First-principles data

DFT-LDA predicts that AlGa$_2$InO$_6$ (space group R3) (remark: doubtful: it includes the strain energy of another functional's geometry) has a formation energy of -2.38 eV atom⁻¹.
PBE+D3(BJ) gives Zn3S2Se (space group P3m1) a volume per atom of 20.6 A^3/atom.
DFT (PBEsol) predicts that AuNi (space group C2/m) ((100) plane strained biaxially by -2%) has a maximum first-shell Ni–neighbour separation r$_{max}$ of 2.711 Å and an ε$_⊥$ (normal to the (100) plane) of 2.122 %.
DFT (PBEsol) predicts that Zn$_2$Hg$_3$MgS$_6$ (space group P3m1) (remark: doubtful: the gap is so narrow that the bands may be inverted) has a m$_h$* (harmonic average over directions) of 0.156 mₑ.
DFT (r2SCAN) gives La2Ag4MgIn (space group P4/mmm) a volume per atom of 23.5 A^3/atom.
PET-OMat-S (machine-learned potential) gives Ni$_2$PdPtGe$_4$ (space group Pm) (uniaxial strain ε = -1.5% along [010]) a volume per atom of 15.2 A^3/atom.
HSE06@PBE predicts that ZrSiC$_2$ (space group R3m) has a calculated band gap of 1.77 eV.
DFT (PBEsol) predicts that NbTa$_5$C$_3$ (space group Cm) ((100) plane strained biaxially by -3%) has a volume per atom of 13.1 A^3/atom.
PBE+U gives Na3LiV4O12 (space group C2) a formation energy of -2.39 eV atom⁻¹.
DFT (PBE) predicts that TiW$_2$ZrSi$_4$ (space group Pm) (remark: doubtful: it includes the strain energy of another functional's geometry) has a formation energy of -0.36 eV atom⁻¹.
PET-MAD-S 1.6 (machine-learned potential) gives AlGa$_4$InSb$_6$ (space group P3m1) a polycrystalline shear modulus in the Voigt-Reuss-Hill approximation of 27.49 GPa, a VRH-averaged elastic modulus E of 69.19 GPa, a C11 of 88.25 GPa, a C12 of 31.26 GPa, a C13 of 21.83 GPa and a C33 of 103.5 GPa.
DFT (PBEsol) predicts that TaFeO$_4$ (space group F222) (uniaxial strain ε = +1.6% along [100]) has an a of 5.472 Å, a lattice parameter b of 5.474 Å, a cell length c of 9.820 Å, a calculated density of 6.794 g/cm3, an avg. NN distance r$_{NN}$ of 1.969 Å and a d$_{min}$(Fe–first shell) of 1.974 Å.
MACE-MPA-0 (machine-learned potential) predicts that TaSbO$_5$ (space group I4mm) (at 20 gigapascals) has a volume per atom of 16.3 A^3/atom.
TPSS gives TaBiBa$_2$O$_6$ (space group Pmm2) (under biaxial strain of +4.5% in the (100) plane, other dimensions fixed) a calculated E$_g$ (direct) of 2.185 eV. As measured, TaBiBa2O6 (R-3) has a band gap of 3.2 eV (film, 40 nm, optical absorption).
PET-OMat-S (machine-learned potential) gives Pb$_5$C$_4$Ge (space group Imm2) a formation energy of 1.26 eV atom⁻¹.
DFT (PBEsol) predicts that zinc blende ZrC has a calculated density of 5.363 g/cm3, an avg. NN distance r$_{NN}$ of 2.181 Å, an a of 5.038 Å and a mean bond length between the Zr site and its 4 nearest neighbours of 2.181 Å. Measurements on ZrC (Fm-3m) find a density of 6730 kg/m³.
HSE06@PBE gives a sheet of SnGeO2 an electron affinity of 3.67 eV.
DFT (PBEsol) gives a two-dimensional crystal of NbSe$_2$ (both in-plane lattice constants changed by +2%) a DOS within ~0.2 eV of E$_F$ of 0.947 states/eV per atom.
DFT (PBEsol) predicts that In$_8$SeS$_4$Te$_3$ (space group Cmm2) (uniaxial strain ε = +0.75% along [001]) has a calculated band gap of 0.00 eV.
MACE-MPA-0 (machine-learned potential) gives GeSiC$_2$ (space group R3m) a formation energy of 0.27 eV atom⁻¹.
DFT (PBE) gives SnSi$_5$Ge$_6$ (space group P3m1) a volume per atom of 23.1 A^3/atom.
DFT (PBE) predicts that rock-salt SnSe (space group Fm-3m) has a v$_L$ (polycrystal) of 3.862 km s⁻¹, an isotropic aggregate V$_S$ of 2.238 km s⁻¹ and a Debye characteristic temperature from elastic data of 244.2 K. In the lab, SnSe (Pnma) shows a transverse speed of sound of 1250 m/s (ultrasonic pulse echo). In the lab, SnSe (orthorhombic, Pnma) shows a Debye temperature of 210 K (80 K). In the lab, SnSe (α, Pnma) shows a longitudinal speed of sound of 2717 m/s.
DFT (PBEsol) gives AlMn$_3$Mg$_2$Se$_8$ (space group R-3m) ((11-20) plane strained biaxially by -1%) a volume per atom of 21.7 A^3/atom.
rev-vdW-DF2 predicts that PbSi2C2Sn (space group P3m1) has a formation energy of 0.06 eV atom⁻¹.